Calculated properties

crystal  space group  case  method  remark  volume [Å^3/atom]  measured
scandium tantalate  P-4m2  -  DFT-PBE  -  10.7  -
InGaSbCl  P3m1  at 2 GPa  vdW-DF-C09  -  23.8  -
Cu2PF  P-4m2  -  vdW-DF-cx  doubtful: it relaxed to a cell whose proportions differ from the given one's by over 8%  13.7  -
Ti4CN3  Pmmm  -  GFN1-xTB (tight binding)  -  9.4  -
fcc lithium metal  -  -  PET-OMAD-S (machine-learned potential)  -  20.2  volume 21.35 Å³/atom (diffraction)
TiNbMo2  Imm2  -  PET-OMat-S (machine-learned potential)  -  16.5  -
TaZrN2  P-6m2  -  LAK  -  11.6  -
CaCu5-type LaCo5  P6/mmm  -1% biaxial strain in the (0001) plane  DFT-PBEsol  -  13.7  unstrained LaCo5 (P6/mmm): volume 14.96 Å³/atom (diffraction)
Sr4Nb2O9  P-3m1  -  DFT-r2SCAN  -  15.4  -
WMo3S8  Pmm2  -  rev-vdW-DF2  -  18.0  -
diplatinum silicide  I4/mmm  biaxial ε_∥ = -1%, (001) plane  DFT-r2SCAN  -  15.3  unstrained Pt2Si (I4/mmm): volume 15.49 Å³/atom (diffraction)
Ti4InAlO2  P-6m2  biaxial ε_∥ = -1.6%, (10-10) plane  DFT-PBE  -  13.5  -
TiZr2S6  Immm  -  MACE-MPA-0 (machine-learned potential)  doubtful: it relaxed to a cell whose proportions differ from the given one's by over 8%  19.4  -
ZnGeO2  P4mm  P = 1 GPa  r2SCAN+rVV10  -  13.8  -
CdZnSnO4  Imma  -  DFT-PBE  -  13.6  -
fcc silver  -  -  DFT-PBE  -  17.9  volume 17.06 Å³/atom (diffraction)
Ga4AlSbAs4  I-4m2  -  PBE+D3  -  24.7  -
ordered Ta0.5Nb0.5P  Imm2  -  DFT (LDA)  -  15.3  -
spinel magnesium scandium sulfide  -  -  PET-OMat-S (machine-learned potential)  -  21.9  volume 21.43 Å³/atom (diffraction)
Al2InGaO6  R3  P = 6 GPa  DFT-PBEsol  -  9.5  -
CuPt-ordered Ga0.5Al0.5As  -  -  PBE+D3(BJ)  -  23.2  -
Ba3CoSi2O8  P-3m1  -  PBE+U  -  14.6  -
FeNbSe4  Cm  biaxial ε_∥ = -0.5%, (100) plane  PBE+D3(BJ)  -  19.5  -
PbHgS2  R-3m  -  DFT (LDA)  -  22.1  -
PbHgTe2  P3m1  -  SevenNet-l3i5 (machine-learned potential)  -  42.4  -
AgCrF4  P2/c  -  PBE+U  -  14.9  -
ordered Ge0.25Si0.75  Cm  uniaxially strained by -2% along [001]  DFT-PBE  -  22.6  -
V3B4  Immm  biaxial ε_∥ = -0.8%, (001) plane  DFT (LDA)  -  8.0  unstrained V3B4 (Immm): volume 8.52 Å³/atom (diffraction)
TiFeSb  F-43m  -  DFT-PBEsol  -  16.9  -
In4O4SeS  P-6m2  biaxial ε_∥ = -1%, (0001) plane  SevenNet-0 (machine-learned potential)  -  15.7  -
ZrSi2Nb2N5  R3m  -  PET-OMAD-S (machine-learned potential)  -  9.8  -
lead nickel tungstate  Fm-3m  -  SevenNet-l3i5 (machine-learned potential)  -  13.1  -